Compound	Space group	System	Theory	Remark	Result	measured
Ga2Nb	Cmcm, #63	-	r²SCAN	-	crystallographic density D_x 7.94 g/cc; decomposition energy (negative if stable) 32 meV atom⁻¹; atomisation energy per atom 4.37 eV atom⁻¹; density of states at the Fermi level 0.35 per eV per atom	-
matlockite-type calcium hydride bromide	-	orbitals: Br Ca H	r²SCAN+rVV10	-	layer exfoliation energy 16.9 meV/Å²; proportion of bromine s states at the top of the valence band of a free-standing single layer 0.0 %; Br p contribution to the monolayer valence band maximum 0.0 %; proportion of calcium s states at the top of the valence band of a free-standing single layer 0.0 %; Ca-d weight at the VBM (freestanding layer) 41 %; proportion of hydrogen s states at the top of the valence band of a free-standing single layer 59 %	-
MnLiTe2	P3m1, #156	-	r²SCAN+rVV10	the magnetic order is undecided	maximum local magnetic moment 4.19 μB; magnetisation μ_0M 0.41 T; abs(P(E_F)) 44 %; energy advantage of parallel spin alignment over the best alternative arrangement 1 meV per magnetic atom	-
CrCoCu3Se4	P-42m, #111	-	r²SCAN	-	crystallographic density D_x 5.80 g/cc; decomposition energy (negative if stable) 167 meV atom⁻¹; atomisation energy per atom 3.58 eV atom⁻¹; density of states at the Fermi level 0.44 per eV per atom	-
Cr3O8	P-1, #2	-	r²SCAN+U	-	crystallographic density D_x 3.13 g/cc; decomposition energy (negative if stable) 59 meV atom⁻¹	-
SrLiGeSe3	P-31m, #162	-	HSEsol	-	magnetization M 0.0 μB/atom	-
Mg2O3H2	P-3m1, #164	-	r²SCAN+D3	-	magnetization M 0.0 μB/atom	-
C11b Al2Fe	-	-	r²SCAN	-	V/N 13 Å3/atom	-
CrS	I4/m	-	HSE06+D3	-	magnetization M 0.0 μB/atom	-
praseodymium orthoferrite (FePrO3)	-	-	HSE06	-	E_f -2.7 eV atom⁻¹	formation enthalpy = -1365 kJ/mol (compiled experimental thermochemistry)
CuPb4O5	P422, #89	-	r²SCAN	-	crystallographic density D_x 7.91 g/cc; decomposition energy (negative if stable) 119 meV atom⁻¹; atomisation energy per atom 3.97 eV atom⁻¹	-
LiCo4Be2B	I4/mmm	-	r²SCAN	-	calculated energy band gap 0.0 eV	-